DFT results

ordered K<sub>0.75</sub>Na<sub>0.25</sub>CuMoN<sub>2</sub> (space group I-4m2) (at 3 GPa) was studied in RPBE, where its density of states within about 0.4 eV of the Fermi level equals 0.557 states/eV per atom. Within DFT-PBEsol, Si3CO8 (space group P1) is found to have a mean electron mass of 0.59 m_e. Within vdW-DF-C09, β-In<sub>2</sub>Se<sub>3</sub> is found to have an energy of formation of -0.53 eV/atom. Experimentally, In2Se3 (hexagonal) has a formation enthalpy of -343 kJ/mol. W2Ni3B5 (space group Imm2) was studied in DFT-PBE, where its lattice constant a equals 2.889 Å, its lattice constant b equals 14.85 Å and its lattice constant c equals 4.571 Å. Within PET-OMat-S (machine-learned potential), HfWO<sub>4</sub> (space group Cmmm) (remark: doubtful: it relaxed to a cell whose proportions differ from the given one's by over 8%) is found to have a lowest optical phonon at the zone centre (negative if imaginary) of -358.8 cm⁻¹. CrAg<sub>2</sub>O<sub>4</sub> (space group Cmcm) was studied in DFT-PBEsol, where its computed band gap equals 0.94 eV. In the lab, CrAg2O4 (Pnma) shows a band gap of 1.75 eV (powder). Within DFT-PBE, rock-salt TiN (space group Fm-3m) (+1% uniaxial strain along [001]) is found to have a volume of 9.6 Å³/atom. In the lab, unstrained TiN (Fm-3m) shows a volume of 9.51 Å³/atom (diffraction). ordered Cd<sub>0.8</sub>Hg<sub>0.2</sub>S<sub>0.4</sub>Te<sub>0.6</sub> (space group Cm) was studied in PBE+D3(BJ) (remark: doubtful: it includes the strain energy of another functional's geometry), where its energy of formation equals -0.39 eV/atom. ordered W<sub>0.375</sub>Mo<sub>0.625</sub>N (space group P3m1) was studied in PET-OMat-S (machine-learned potential), where its bulk modulus equals 361 GPa. Within DFT-PBEsol, NiRuHf<sub>2</sub>Si<sub>2</sub> (space group R-3m) (remark: doubtful) is found to have a density of states within about 0.2 eV of the Fermi level of 0.277 states/eV per atom. InAlS3 (space group R3c) was studied in DFT-PBE, where its computed smallest direct gap equals 1.506 eV. Within DFT-PBE, Nb<sub>5</sub>TaN<sub>6</sub> (space group R32) (at 3 GPa) is found to have a density of states within about 0.4 eV of the Fermi level of 0.116 states/eV per atom. Within DFT-PBEsol, NiPtGeSi (space group Pmn2<sub>1</sub>) is found to have a longest distance from Ni to its first shell of neighbours of 2.908 Å. Within DFT-PBE, TiHfPbCaO<sub>6</sub> (space group I-4) (+2% biaxial strain in the (110) plane) is found to have an energy relative to the unstrained cell of 8.082 meV/atom and a mean in-plane stress, positive in tension of 4.644 GPa. ordered In<sub>0.5</sub>Ga<sub>0.5</sub>AlO<sub>3</sub> (space group R32) (R32 order with 0% unlike pairs) was studied in DFT-PBEsol, where its volume equals 9.9 Å³/atom. Ge2BiAsTe5 (space group P3m1) was studied in rev-vdW-DF2, where its hole mass (harmonic mean over directions) equals 0.056 m_e. ordered Mg<sub>0.8</sub>Zn<sub>0.2</sub>O (space group I4/m) was studied in revTPSS (remark: doubtful), where its hole mass (harmonic mean over directions) equals 2.362 m_e. Co<sub>6</sub>YCeB<sub>4</sub> (space group P6/mmm) was studied in DFT-PBE (remark: doubtful: it includes the strain energy of another functional's geometry), where its energy of formation equals -0.48 eV/atom. PbTlI<sub>3</sub> (space group Cmcm) was studied in DFT-PBE, where its longest distance from I to its first shell of neighbours equals 3.492 Å. HfTaCN (space group R3m) was studied in DFT (LDA), where its density of states within about 0.2 eV of the Fermi level equals 0.286 states/eV per atom and its mean Fermi velocity equals 7.964 10⁵ m/s. Within DFT (LDA), KCsTe (space group F-43m) is found to have a shear modulus (Hill average) of 4.52 GPa, a Young's modulus (Hill average) of 12.30 GPa, an elastic constant C11 of 22.39 GPa, an elastic constant C12 of 10.84 GPa and an elastic constant C44 of 3.83 GPa. Ga<sub>2</sub>InScO<sub>6</sub> (space group Cm) was studied in DFT-PBEsol, where its volume equals 11.6 Å³/atom. HfCoGe2Si2 (space group R3m) was studied in DFT-PBE, where its energy of formation equals -0.29 eV/atom. Sc3AlN4 (space group P-43m) was studied in DFT-PBEsol, where its lowest optical phonon at the zone centre (negative if imaginary) equals 221.4 cm⁻¹, its mean electronic relative permittivity equals 6.392, its long-wavelength refractive index (mean over directions) equals 2.528 and its birefringence (extraordinary less ordinary index) equals 0.000. 2H-SiC (space group P63mc) (-0.5% uniaxial strain along [0001]) was studied in DFT-r2SCAN, where its mean transverse strain equals 0.037 %. Within PET-MAD-S 1.6 (machine-learned potential), SnKPBr<sub>2</sub> (space group P-6m2) (remark: without LO-TO splitting) is found to have a top optical phonon of 341 cm-1. Within HSE06@PBE, ordered Ba<sub>0.5</sub>Sr<sub>0.5</sub>HfO<sub>3</sub> (space group Fm-3m) (-0.5% biaxial strain in the (111) plane) is found to have a computed band gap of 5.37 eV. Within DFT-PBEsol, ordered CuGa<sub>0.5</sub>Al<sub>0.5</sub>O<sub>2</sub> (space group P2/m) (remark: without LO-TO splitting) is found to have a top optical phonon of 729 cm-1. Within DFT-PBEsol, Pt<sub>4</sub>BC (space group I4/mmm) is found to have a density of 17.56 g/cm³, a mean distance to the nearest neighbour of 2.310 Å, a lattice constant a of 5.320 Å, a lattice constant c of 5.367 Å and a mean distance from the Pt site to its 4 nearest neighbours of 2.310 Å. Within DFT-PBE, α-GeTe (space group R3m) (+1.5% uniaxial strain along [11-20]) (remark: without LO-TO splitting) is found to have a top optical phonon of 132 cm-1. In experiments on unstrained GeTe (rhombohedral, R3m), the highest zone-centre phonon is 122 cm⁻¹ (A1 mode, Raman). Within DFT-r2SCAN, rutile TiO<sub>2</sub> is found to have a shear modulus (Hill average) of 119.6 GPa, a Young's modulus (Hill average) of 306.6 GPa, an elastic constant C11 of 290.8 GPa, an elastic constant C12 of 198.2 GPa and an elastic constant C13 of 165.2 GPa. As measured, it has a shear modulus of 115 GPa (rutile), a Young's modulus of 283 GPa (rutile, ceramic), a C11 of 266 GPa (rutile, single crystal), a C12 of 173.3 GPa (rutile, single crystal) and a C13 of 146.6 GPa (rutile, single crystal). Ru<sub>9</sub>NbTaTi (space group P4mm) was studied in MACE-MPA-0 (machine-learned potential), where its shear modulus (Hill average) equals 93.07 GPa, its Young's modulus (Hill average) equals 247.9 GPa, its elastic constant C11 equals 334.4 GPa, its elastic constant C12 equals 202.1 GPa, its elastic constant C13 equals 203.5 GPa and its elastic constant C33 equals 325.8 GPa.